Simulation summary

Q: What does r2SCAN give for NbHfO4 in P-4m2 (at 15 GPa)?
A: The density of states within about 0.2 eV of the Fermi level is 0.661 states/eV per atom.

Q: What does HSE06 give for a two-dimensional structure of Bi2MnTe4 (+1.6% biaxial strain in its plane)?
A: The largest spin moment on one atom is 4.444 μB.

Task: estimate the MACE-MPA-0 (machine-learned potential) result for ScIn3O6 in R32.
Answer: transverse speed of sound in a polycrystal 3.221 km/s and elastic Debye temperature 457.4 K

Q: What does PBE give for Ga7As2Sb5 in R3m?
A: The volume is 28.2 Å³ per atom.

Q: What does PBEsol give for LaSi2TaO8 in I-4m2?
A: The formation energy is -2.95 eV per atom.

Q: What does r2SCAN give for 2H-gallium antimonide (-0.5% biaxial strain in the (0001) plane)?
A: The volume is 28.4 Å³ per atom.

Task: estimate the GFN1-xTB (tight binding) result for Ge7Si in Pmm2 (+1.5% biaxial strain in the (100) plane).
Answer: energy relative to the unstrained cell 4.183 meV/atom and mean in-plane stress, positive in tension 1.820 GPa

Task: estimate the SevenNet-l3i5 (machine-learned potential) result for β-tantalum metal in P42/mnm (-1% uniaxial strain along [001]).
Answer: volume 18.7 Å³ per atom
In the lab, unstrained Ta (P-421m) shows a volume of 18.41 Å³/atom (diffraction).

Q: What does MACE-MPA-0+D3(BJ) (machine-learned potential) give for LiAgCl2 in R-3m (+0.5% uniaxial strain along [0001])?
A: The lowest optical phonon at the zone centre (negative if imaginary) is 71.21 cm⁻¹.

Q: What does PBE give for a two-dimensional structure of CdSnTe2 (on the lattice of SnGeTe2)?
A: The work function is 4.30 eV.

Task: estimate the HSEsol result for V3WO8 in Cmmm.
Answer: largest spin moment on one atom 1.432 μB

Q: What does MACE-MPA-0 (machine-learned potential) give for Ti3ZrO8 in C222?
A: The volume is 12.6 Å³ per atom.

Q: What does PBEsol give for CdHgSTe in P3m1 (+0.75% uniaxial strain along [11-20]) (remark: without LO-TO splitting)?
A: The highest zone-center phonon is 240 cm⁻¹.

Task: estimate the PBE result for AgFeC2O6 in R-3 (remark: not the ground state).
Answer: lattice constant a 4.842 Å, lattice constant c 16.67 Å, density 4.177 g/cm³, mean distance to the nearest neighbour 1.491 Å, shortest distance from Fe to its first shell of neighbours 2.049 Å and longest distance from Fe to its first shell of neighbours 2.049 Å

Task: estimate the PBEsol result for Ti5MoAl10 in P4mm.
Answer: formation energy -0.41 eV per atom

Task: estimate the PBE result for Zr5HfN6 in C2/m (-1% biaxial strain in the (100) plane).
Answer: density of states within about 0.4 eV of the Fermi level 0.297 states/eV per atom

Task: estimate the PBEsol result for Cs4PtPdC4 in P-3m1.
Answer: electron effective mass 0.39 electron masses

Q: What does PBEsol give for CsInS3 in P21/c?
A: The density is 3.493 g/cm³, the mean distance to the nearest neighbour is 2.508 Å, the lattice constant a is 7.871 Å, the lattice constant b is 11.78 Å, the lattice constant c is 7.058 Å and the β of the conventional cell is 92.21 °.

Q: What does rSCAN give for Ni4SiGe3 in Pm (remark: doubtful: it includes the strain energy of another functional's geometry)?
A: The formation energy is -0.32 eV per atom.

Task: estimate the PBEsol result for InScLa2O6 in P21/c.
Answer: volume 13.5 Å³ per atom

Q: What does PBEsol give for a two-dimensional structure of SnHfS2Se2 (remark: doubtful)?
A: The work function is 6.04 eV.

Q: What does PET-OMat-S (machine-learned potential) give for Nb3Hf2N5 in R-3m?
A: The lowest optical phonon at the zone centre (negative if imaginary) is 74.01 cm⁻¹.

Q: What does PET-OMAD-S (machine-learned potential) give for Sn6SSe2Te3 in C2?
A: The volume is 28.3 Å³ per atom.

Q: What does MACE-MPA-0 (machine-learned potential) give for yttrium orthoaluminate in R32?
A: The volume is 11.7 Å³ per atom.
In experiments on YAlO3 (P63/mmc), the volume is 12.34 Å³/atom (diffraction).